| Formula | Space group | Case | experimental value | Theory | Remark | Conduction band minimum below the vacuum level [eV] |
|---|---|---|---|---|---|---|
| PtS$_2$ | P$\bar{3}$m1 | isolated sheet, 2-layer slab | - | optB88-vdW | - | 4.90 |
| MgGeN2 | P3m1 | (11-20) surface, 16.0 Å film | - | DFT (r2SCAN) | - | 3.81 |
| Ga$_2$N$_5$Sc$_3$ | I4/mmm | (110) facet, 8.8 Å thick | - | DFT-PBEsol | - | 3.25 |
| BiSbSeTe$_2$ | C2/m | isolated sheet, layer count 1 | - | PBE0@PBE | - | 3.90 |
| zircon-type LuO$_4$V | - | (110) facet, 9.9 Å thick | - | hybrid DFT (HSE06) | - | 4.55 |
| R-Nb$_2$O$_5$ | - | (110) facet, 3.7 Å thick | Nb2O5 (phase not stated): electron affinity 4.25 eV | LAK | - | 4.08 |
| cubic BaCl2 | Fm-3m | (110) surface, 7.7 Å film | - | HSEsol | - | 1.22 |
| HfS$_4$Zr | P2/m | isolated sheet, 2-layer slab | - | HSE06@PBE | - | 4.93 |
| Hf$_4$S$_{12}$TiZr | - | isolated sheet | - | hybrid DFT (HSE06) | - | 5.30 |
| cubic InP | F$\bar{4}$3m | (110) facet, 10.4 Å thick | electron affinity 4.4 eV ((110) face, derived from the photoelectric threshold) | DFT-PBE | - | 4.10 |
| PbSnO3 | Cmcm | (110) surface, 12.4 Å film | - | DFT-PBE | - | 3.62 |
| Mg$_5$S$_4$Te | I$\bar{4}$m2 | (100) facet, 8.3 Å thick | - | r2SCAN+rVV10 | - | 2.97 |
| CdTe$_2$Zn | P3m1 | (11$\bar{2}$0) facet, 9.0 Å thick | - | DFT-PBE | - | 3.70 |
| Bi$_2$InS$_2$SbTe$_4$ | - | isolated sheet | - | LAK | doubtful | 4.10 |
| GaO$_4$P | I$\bar{4}$ | (100) facet, 4.9 Å thick | - | DFT (r2SCAN) | - | 4.98 |
| cubic CdTe | - | (110) facet, 4.7 Å thick | CdTe (F-43m): electron affinity 4.28 eV | DFT-PBE | - | 3.46 |
| InBP2 | R3m | (11-20) surface, 7.3 Å film | - | PBE+D3(BJ) | - | 4.42 |
| LaO$_4$Ta | C2/c | (010) facet, 5.7 Å thick | - | DFT-PBEsol | - | 2.80 |
| Bi5SbTe9 | - | sheet | - | DFT-PBEsol | - | 4.42 |
| Ge2SSe | Pmc21 | sheet, 1 layer | - | HSE06@PBE | - | 3.08 |
| MoS$_2$Se$_2$W | Cm | isolated sheet, layer count 1 | - | PBE+D3(BJ) | - | 3.87 |
| NaCl | - | (001) film, about 14 Å thick, with Li for the outermost Na | - | DFT-PBE | - | 2.16 |
| BiISe | Pnma | (010) facet, 8.4 Å thick | BiISe (Pnma): electron affinity 4.1 eV (film, UPS ionisation energy minus the measured optical gap) | DFT (r2SCAN) | - | 3.79 |
| chalcopyrite BeSnAs2 | I-42d | (110) surface, 15.8 Å film | - | DFT (r2SCAN) | - | 4.52 |